Computed values

With DFT (r2SCAN), we obtain for SrAu3Ge in P4/nmm an enthalpy of formation of -0.6 eV per atom.

With PBEsol+DMFT at 600 K with a fixed double counting, we obtain for cubic Co3 N1 Pt1 in #221 (double counting: fixed, kelvin: 600) a proportion of states on the magnetic ions at the poorer edge of the DMFT band gap, defined as 0 if the gap is absent or set by a broad band of 0.0 %.

Calculations on LiMn2VS4 in I-42m with DFT-PBE yield a cell volume per atom of 20 A^3/atom.

Calculations on tetragonal Fe1 Ni2 Pt1 in #123 with r2SCAN+rVV10 yield an enthalpy of formation of -0.2 eV per atom.

Calculations on orthorhombic Co1 Sb1 Sn1 in #31 with DFT (r2SCAN) yield a calculated E_gap of 0.0 eV.

Calculations on trigonal Cs2 O8 P2 Zr1 in #164 with DFT (r2SCAN) yield a crystal density of 3.73 g/cm³, an energy relative to competing phases of -38 meV atom⁻¹ and a cohesive energy of 5.63 eV per atom.

Calculations on RbNa2Au3Bi2 in R-3m with r2SCAN+rVV10 yield a cell volume per atom of 27 A^3/atom.

With DFT (r2SCAN), we obtain for orthorhombic As2 Cr1 Fe4 Mn1 in #38 a cell volume per atom of 14 A^3/atom.

With DFT (r2SCAN), we obtain for Mn2Ir in Cmmm a crystal density of 12.13 g/cm³, an energy relative to competing phases of -21 meV atom⁻¹, a cohesive energy of 4.95 eV per atom and a density of states at the Fermi level of 0.26 per eV per atom.

With DFT (r2SCAN), we obtain for monoclinic Ca2 Ir1 Mn1 O6 in #14 an enthalpy of formation of -2.2 eV per atom.

Calculations on Fe2IrSi in P-43m with DFT (r2SCAN) yield a cell volume per atom of 12 A^3/atom.

With DFT (r2SCAN), we obtain for monoclinic Al1 O6 Ta1 Th1 in #8 a cell volume per atom of 13 A^3/atom.

With r2SCAN+rVV10, we obtain for trigonal F6 Hf1 Rb2 in #164 a magnetic moment of 0.0 μ_B/atom.

With hybrid DFT (HSE06), we obtain for rhombohedral La1 N1 O4 Th2 in #160 a calculated E_gap of 4.1 eV.

Calculations on monoclinic Ca2 Fe1 Mo1 O6 in #14 with r2SCAN+U yield a largest atomic magnetic moment of 3.46 μ_B, a magnetisation μ_0M of 0.00 T and an energy change from FM to the most stable non-FM ordering of -7 meV per magnetic atom. As measured, it has an ordered moment of 4 μB (for Fe, neutron diffraction) and a saturation moment per atom of 0.36 μB (B-site ordered monoclinic double perovskite, ceramic, 5 K, SQUID magnetometry).

Calculations on tetragonal Ga2 Zn1 Zr5 in #140 with DFT (r2SCAN) yield a largest atomic magnetic moment of 0.41 μ_B, a magnetisation μ_0M of 0.20 T, an absolute spin polarisation at the Fermi level of 26 % and an energy change from FM to the most stable non-FM ordering of 7 meV per magnetic atom.